{"compound": "rhombohedral CaHfO₆Sr₃", "space_group": "R3̄c, #167", "method": "an estimate of Ce³⁺'s light (PBEsol ΔSCF and a learned potential's force constants, scaled to measurement)", "estimated Ce³⁺ 5d→4f emission energy [eV]": 1.85}